B1 ZrN, P = 7.5 GPa
functional: PBEsol
density of states within about 0.2 eV of the Fermi energy: 0.316 states/eV per atom
avg. Fermi velocity vF: 10.61 10⁵ m/s
Drude ħω_p (rms average over x, y and z): 9.101 eV
direction-averaged resistivity scaling figure of merit (ρ0λ): 6.462 10⁻¹⁶ Ω m²
experiment: ZrN (Fm-3m): plasma energy 8.08 eV (film, Drude-Lorentz fit to a published dielectric function)

tetragonal intermetallic TaMo₂ [I4/mmm]
functional: r2SCAN
density of states within about 0.2 eV of the Fermi energy: 0.403 states/eV per atom
avg. Fermi velocity vF: 8.148 10⁵ m/s
Drude ħω_p (rms average over x, y and z): 6.951 eV
intraband plasma energy for polarisation parallel to the basal plane: 7.189 eV
intraband plasma energy for polarisation parallel to the c axis: 6.449 eV
direction-averaged resistivity scaling figure of merit (ρ0λ): 9.300 10⁻¹⁶ Ω m²